DFT results

MACE-MPA-0 (machine-learned potential) gives NbCr6Sn5Ge (P-6m2) an atomic volume of 16.7 Å³/atom.
DFT (r2SCAN) predicts that Zr5ScFe4Cu2 (I4/mmm) has an atomic volume of 16.1 Å³/atom.
DFT (r2SCAN) gives Mg4IrRhGe2 (P-6m2) an atomic volume of 17.3 Å³/atom.
rVV10 predicts that yttrium tribromide (R-3) has an atomic volume of 34.2 Å³/atom.
PET-MAD-S 1.6+D3(BJ) (machine-learned potential) gives CsHg2InSe4 (I222) an atomic volume of 33.5 Å³/atom.
DFT (r2SCAN) gives Ru2PdNiSiGe3 (Cm) an atomic volume of 14.4 Å³/atom.
PET-OMat-S (machine-learned potential) predicts that ZrHf2Se (Cmcm) has an atomic volume of 20.4 Å³/atom.
DFT (r2SCAN) predicts that Sc5AgSe8 (F-43m) has an atomic volume of 25.4 Å³/atom.
DFT (r2SCAN) predicts that Ta8Co (I4/mmm) has an atomic volume of 17.1 Å³/atom.
DFT (PBEsol) gives HoCsSe2 (R-3m) an atomic volume of 31.2 Å³/atom.
DFT (PBEsol) gives MnFeCo4Ni8 (Cm) an atomic volume of 10.5 Å³/atom.
EAM (force field) gives Ta4W4Mo3 (C2/m) an atomic volume of 16.5 Å³/atom.
MACE-MPA-0 (machine-learned potential) gives Ni2Si (P-62m) an atomic volume of 11.0 Å³/atom. Experiment gives Ni2Si (P63/mmc) a volume of 10.51 Å³/atom (diffraction).
HISS gives Ba2ScTaO6 (P4/mmm) an atomic volume of 13.8 Å³/atom.
r²SCAN+rVV10 gives HfMoSn3Se10 (Cm) an atomic volume of 25.0 Å³/atom.
hybrid DFT (HSE06) gives CdGaAsSe (R3m) an atomic volume of 25.6 Å³/atom.